formula, symmetry, system, lab value, method, remark, result
δ-WN, P-6m2, "(11-20) surface, 11.5 Å film", -, WC, doubtful: it includes the strain energy of another functional's geometry, specific surface energy 2.20 J m-2
ilmenite-type NbNaO₃, "R3̄, no. 148", -, "a = 5.343, c = 15.649 Å (time-of-flight powder neutron diffraction); NbNaO3 (orthorhombic, Pbcm): density 4.55 g/cm³", PBE, -, unit-cell edge length a 5.384 Å; unit-cell parameter c 15.88 Å; theoretical density 4.096 g/cm³; average nearest-neighbor distance 1.997 Å; shortest interatomic contact 1.899 Å
AuAg₃As₄O₁₂, "C2, no. 5", -, -, PBE+D4, doubtful: it includes the strain energy of another functional's geometry, heat of formation -0.63 eV atom⁻¹
Si2GeN4, Imma, -, -, PET-MAD-S 1.6 (machine-learned potential), -, volume 8.8 Å³/atom